TlCo$_3$TeO$_8$ (R-3m); DFT-HSE06; calculated E$_g$ (direct): 3.39 eV
KPrO$_2$ (R-3m); DFT-HSE06 (remark: 4f levels left out); calculated E$_g$ (direct): 5.08 eV
CsFeTiO$_4$ (R-3m); r2SCAN+U; calculated E$_g$ (direct): 3.38 eV
(As$_4$S$_4$)(SBr$_2$) (P1); r2SCAN+D4; calculated E$_g$ (direct): 1.79 eV
Tl$_4$Te$_3$S$_8$ (R32); DFT-PBE; calculated E$_g$ (direct): 0.88 eV
cubic K$_2$SiF$_6$ (Fm-3m); PBE0; calculated E$_g$ (direct): 10.38 eV; density ρ: 2.66 g cm⁻³; ΔE vs. competing phases: -64 meV atom⁻¹ [measured: optical gap 9.6 eV (powder, 7.3 K, exciton peak in synchrotron VUV luminescence excitation spectrum), density 2.665 g/cm³ (cubic, 290 K)]
LiYSe$_2$ (R-3m); r2SCANh; calculated E$_g$ (direct): 3.74 eV; density ρ: 4.55 g cm⁻³; ΔE vs. competing phases: -49 meV atom⁻¹
Ba$_3$Ti$_2$O$_7$ (Fmm2); DFT-HSE06; calculated E$_g$ (direct): 4.03 eV